crystal & space group & case & functional & remark & computed min. direct gap [eV] & measured \\
\hline
sodium tellurate(IV) & Pma2 & - & PBE & - & 3.024 & - \\
PtSnS$_{2}$Se$_{2}$ & Pm & - & GW (G0W0@PBE) & - & 1.051 & - \\
lithium strontium tin sulfide (Li$_{2}$SrSnS$_{4}$) & I$\bar{4}$2m & - & GW (G0W0@PBEsol) & - & 3.919 & band gap 3.1 eV (tetragonal) \\
Na$_{2}$H$_{2}$OS & Pm & - & GW (G0W0@PBE) & - & 5.341 & - \\
cubic strontium titanium trioxide & Pm$\bar{3}$m & ε$_{biax}$ = -1.5% in the (001) plane & HSE06 & - & 3.579 & unstrained SrTiO3 (perovskite, Pm-3m): smallest direct gap 3.75 eV (ellipsometry) \\
cubic lead(II) zirconate & Pm$\bar{3}$m & - & mBJ & - & 3.536 & - \\
ZrSi$_{3}$O$_{8}$ & P3 & +1.6% uniaxial deformation along [0001] & PBE & - & 4.957 & - \\
WSeTe & - & atomically thin sheet, ε$_{biax}$ = +1% in plane & PBEsol & - & 1.373 & - \\
TiHfMgSrO$_{6}$ & F$\bar{4}$3m & - & HSE06 & - & 2.954 & - \\
lanthanum yttriate & P3m1 & +1.2% uniaxial deformation along [1$\bar{1}$00] & GW (G0W0@PBE) & - & 6.057 & - \\
CdSnO2 & P21/m & - & HSE06@PBE & - & 1.756 & - \\
GaInSeTe & R3m & ε$_{biax}$ = +0.5% in the (0001) plane & B3LYP & doubtful: the step to a band edge, which was taken from another method's bands, may not hold here & 0.402 & - \\
gallium aluminum nitride (GaAlN$_{2}$) & P3m1 & - & HSE06@PBE & - & 3.721 & - \\
vacancy-ordered double perovskite rubidium hexabromostannate(IV) & Fm$\bar{3}$m & ε$_{biax}$ = -2.25% in the (001) plane & GLLB-SC & - & 2.548 & - \\
MoSSe & P$\bar{6}$m2 & - & GW (G0W0@PBEsol) & - & 1.380 & - \\
cubic GeTe & Fm-3m & - & HSE06 & doubtful: the step to a band edge, which was taken from another method's bands, may not hold here & 0.319 & - \\
VFeSb & F-43m & - & PBEsol & - & 0.967 & - \\
beta-bismuth(I) iodide & C2/m & - & HSE06@PBE & - & 1.184 & band gap 0.12 eV (at 316 K, by angle-resolved photoemission, on a single crystal) \\
WTe2 & - & sheet, -1% biaxial strain in its plane & PBE & - & 1.361 & - \\
strontium lead titanium oxide (Sr$_{2}$PbTiO$_{6}$) & I4/m & - & HSE06 & - & 3.217 & - \\
potassium zinc telluride (K$_{6}$ZnTe$_{4}$) & P6$_{3}$mc & ε$_{biax}$ = -1% in the (0001) plane & AM05 & - & 1.886 & - \\
Sb3InSe2Te4 & - & sheet, +1.5% uniaxial strain in its plane, at right angles to a shortest lattice vector, other dimensions held & HSE06@PBE & - & 1.367 & - \\
CdHgBr4 & - & sheet, +0.8% uniaxial strain in its plane, at right angles to a shortest lattice vector & r²SCAN & - & 2.664 & - \\
lithium tantalum oxide (Li$_{5}$TaO$_{5}$) & C2/m & +1.6% uniaxial deformation along [100] & PBEsol & - & 3.826 & - \\